Computed values

At the HSE level, HfAu2 (P6/mmm) shows a lowest zone-centre optic mode frequency (negative when imaginary) of 51.39 cm^-1.
According to LDA, Nb2TaMo3 (P4mm) has a density of states within about 0.2 eV of the Fermi energy of 0.580 states/eV per atom.
According to r²SCAN, CsYZnSe3 (Cmcm) (fixed CsYCdSe3 cell) has a mean nearest-neighbor separation of 2.755 Å and a ⟨d⟩ from the Zn site to its 4 NNs of 2.511 Å.
At the PET-MAD-S 1.6 (machine-learned potential) level, CaYC4 (Cmmm) (+3% uniaxial strain parallel to [001]) shows a volume per atom of 15.1 Å³ per atom.
According to r2SCAN+rVV10, BaCaZn2Ge2 (Imm2) has a volume per atom of 24.5 Å³ per atom.
According to rigid-ion Morse (force field), Ba4Sr2ZrO8 (I4/mmm) has an arithmetic mean of the Voigt and Reuss shear moduli of 32.40 GPa, an isotropic Young's modulus in the Voigt–Reuss–Hill (VRH) scheme of 82.36 GPa, an ω_max(Γ) of the simulation cell of 657.1 cm^-1, an energy of mixing ΔE_mix (reference states: Sr6ZrO8 and Ba6ZrO8, both in space group Fm-3m) of 24.49 meV/atom, a νH of 0.271 and a longitudinal wave velocity of the polycrystalline aggregate of 4.451 km s⁻¹.
At the vdW-DF2 level, ordered SrSb0.5As2.5 (Cm) shows an energy of mixing ΔE_mix (reference states: SrSb3 and SrAs3, both in space group C2/m) of 1.646 meV/atom.
At the HSE level, GaBi3SeTe5 (Pm) (remark: doubtful: it includes the strain energy of another functional's geometry) shows a ΔHf of -0.27 eV atom⁻¹.
At the r2SCAN+D3(BJ) level, Mg2ZrO4 (Imma) shows a static dielectric constant κ of 12.7.
At the r2SCAN+SOC level, Tl2ZnGeS4 (I-42m) shows a computed lowest direct band-gap energy E_dir of 0.840 eV.
According to HSE, Cd3PbS4 (Pm-3m) has a density of states within about 0.4 eV of the Fermi energy of 0.081 states/eV per atom, an arithmetic mean of the Voigt and Reuss shear moduli of 33.91 GPa, an isotropic Young's modulus in the Voigt–Reuss–Hill (VRH) scheme of 87.64 GPa, an ω_max(Γ) of the simulation cell of 214.9 cm^-1, a νH of 0.292 and a longitudinal wave velocity of the polycrystalline aggregate of 4.253 km s⁻¹.
At the HSE level, Ba2NbSnO6 (P4/mmm) shows a ΔHf of -2.55 eV atom⁻¹.
At the r2SCAN+rVV10 level, ScGeSbTe4 (R3m) shows a density of states within about 0.2 eV of the Fermi energy of 0.096 states/eV per atom.
At the GGA-PBEsol level, K2PdO2 (Immm) shows a lowest zone-centre optic mode frequency (negative when imaginary) of 99.49 cm^-1.
According to r²SCAN, La2Rh2Ag (P2/m) (+1.2% (001) biaxial strain) (remark: without LO-TO splitting) has an ω_max(Γ) of 165 cm^-1.
According to r2SCAN+SOC, CuInSSe (I212121) (-1.5% uniaxial strain along [001]) has a strain energy Es of 0.683 meV/atom and a tension-positive uniaxial stress of -0.626 GPa.
According to MACE-MPA-0+D3(BJ) (machine-learned potential), CsScS2 (P63/mmc) ([1-100] axis strained by -4.5%, remaining dimensions unchanged) has a lowest zone-centre optic mode frequency (negative when imaginary) of 54.35 cm^-1.
At the GGA-PBEsol level, gallium sesquioxide (Ga2O3) (Ia-3) shows a ΔHf of -1.92 eV atom⁻¹. Experimentally, Ga2O3 (C2/m) has a formation enthalpy of -1089 kJ/mol (298.15 K).
According to r2SCAN+rVV10, Cu2InGaO4 (C2/m) has a volume per atom of 12.1 Å³ per atom.
At the PBEsol+SOC level, NbMoPd (P4/nmm) shows a density of states within about 0.2 eV of the Fermi energy of 0.691 states/eV per atom.
At the GW (G0W0@PBE) level, magnesium telluride (MgTe) (P3m1) shows a computed band gap of 3.62 eV. Experiment gives MgTe (F-43m) a band gap of 3.5 eV (quoted in the Experimental column of Table 1).
According to HSE03, HgTlAs3O6 (R3) has a computed lowest direct band-gap energy E_dir of 3.006 eV, a directional harmonic mean hole mass ⟨1/mh*⟩⁻¹ of 1.265 mₑ, an arithmetic mean of the Voigt and Reuss shear moduli of 11.13 GPa, an isotropic Young's modulus in the Voigt–Reuss–Hill (VRH) scheme of 29.58 GPa, a C11 of 41.00 GPa and a C12 of 22.34 GPa.
At the r²SCAN level, Zr3Mg2 (R-3m) (fixed Ti3Mg2 cell) shows a mean nearest-neighbor separation of 2.781 Å and a ⟨d⟩ from the Zr site to its 8 NNs of 2.952 Å.
According to GGA-PBEsol, K2NaSb (F-43m) has a volume per atom of 32.5 Å³ per atom.